Simulation summary

ordered InSe0.625S0.375 (space group P3m1); HSE06@PBE; calculated bandgap 1.1 eV
YPb2NbO6 (space group Amm2); vdW-DF; calculated bandgap 3.0 eV
BN (space group Fmm2); HSE06@PBE; calculated bandgap 4.6 eV; vs experiment: BN (hexagonal, P63/mmc): band gap 6.4 eV (approximate)
cubic barium zirconium oxide, starting from the Pm-3m structure; r2SCAN meta-GGA; calculated bandgap 3.7 eV; vs experiment: band gap 5.3 eV (cubic perovskite)
W2Mo (space group I4/mmm); GGA-PBE; calculated bandgap 0.0 eV
Ga3InAs2Sb2 (space group Cmm2), under biaxial strain of +1% in the (001) plane; GGA-PBEsol; calculated bandgap 0.0 eV
caesium iodide (space group Fm-3m), under biaxial strain of +1.5% in the (001) plane; GW (G0W0@PBE); calculated bandgap 5.9 eV; vs experiment: unstrained CsI (Pm-3m): band gap 6.2 eV
BaSiSO6 (space group F-43m); GGA-PBEsol; calculated bandgap 0.0 eV
zirconium(IV) iodide (space group P-43m); HSE06 hybrid DFT; calculated bandgap 3.4 eV
scandium monotelluride (space group Fm-3m); r2SCAN meta-GGA; calculated bandgap 0.0 eV
Ge5C3 (space group Amm2); rVV10; calculated bandgap 0.0 eV
cesium potassium tin chloride (CsKSnCl6) (space group F-43m), -0.8% strain applied along the [001] axis; HSE06@PBE; calculated bandgap 3.8 eV
wurtzite CdSe (space group P63mc), -0.8% biaxial strain in the (0001) plane; HSE06@PBE; calculated bandgap 1.4 eV; vs experiment: unstrained CdSe (wurtzite, P63mc): band gap 1.73 eV
ordered Sc0.5Al0.5N (space group Cm), +1.5% strain applied along the [001] axis; GGA-PBE; calculated bandgap 3.1 eV
BiAuAsBr (space group R3m), +0.8% strain applied along the [1-100] axis; DFT-LDA; calculated bandgap 0.0 eV
wurtzite aluminium antimonide (space group P63mc), in the GaSb lattice; PBE0; calculated bandgap 2.3 eV; vs experiment: unstrained AlSb (phase not stated): band gap 1.65 eV (77 K, indirect)
tin tungsten oxide (SnWO5) (space group Pm); RPBE; calculated bandgap 0.4 eV
platinum tantalum vanadium sulfide (PtTaVS6), ultrathin sheet; HSE06 hybrid DFT; calculated bandgap 0.0 eV
ordered Sn0.5Si0.5O2 (space group P63mc); PBE0+D3(BJ)-ATM; calculated bandgap 5.7 eV
LaZrNO2 (space group Pmma); r2SCAN meta-GGA; calculated bandgap 1.7 eV; vs experiment: LaZrNO2 (Pnma): band gap 2.8 eV
delta-tantalum(III) nitride (space group Fm-3m); LDA (VWN); calculated bandgap 0.0 eV; vs experiment: band gap 0 eV (NaCl type, a metal, no gap)
lead tin titanium oxide (Pb2SnTiO6) (space group Fm-3m); DFT-LDA; calculated bandgap 2.4 eV
GaAl3O6 (space group R3), -2.4% biaxial strain in the (0001) plane; GGA-PBEsol; calculated bandgap 4.8 eV; vs experiment: GaAl3O6 (alloy, R-3c): band gap 7.88 eV (film, XPS energy-loss onset)
Mo3ReS8 (space group P-6m2), +2% uniaxial strain along [11-20], other dimensions held; PBE+D3(BJ); calculated bandgap 0.0 eV
CaCdCl4, sheet, +3% uniaxial strain in its plane, at right angles to a shortest lattice vector; RPBE; calculated bandgap 3.9 eV
Ga2NI (space group P-6m2); HSE03; calculated bandgap 0.0 eV
ditantalum pentoxide (space group Cmmm), under biaxial strain of +1% in the (100) plane; r2SCAN meta-GGA; calculated bandgap 2.6 eV; vs experiment: unstrained Ta2O5 (phase not stated): band gap 4.0 eV (approximate)
ordered Ge0.25Si0.75O2 (space group Cmmm), under biaxial strain of -0.5% in the (001) plane; GLLB-SC; calculated bandgap 6.5 eV
tin platinum sulfide (SnPtS4) (space group P2/m), +2% biaxial strain parallel to (100), zero out-of-plane strain; HSE06@PBE; calculated bandgap 1.2 eV
lanthanum yttriate (space group P3m1), under biaxial strain of +2% in the (0001) plane; PBE0@PBE; calculated bandgap 6.5 eV
tantalum zirconium selenide (TaZrSe4) (space group P2/m), in the TaPtSe4 lattice; AM05; calculated bandgap 0.0 eV
indium gallium aluminum oxide (In2GaAlO6) (space group P-6m2), uniaxial strain ∥ [0001]: +2.4%, transverse dimensions constant; HSE06@PBE; calculated bandgap 3.3 eV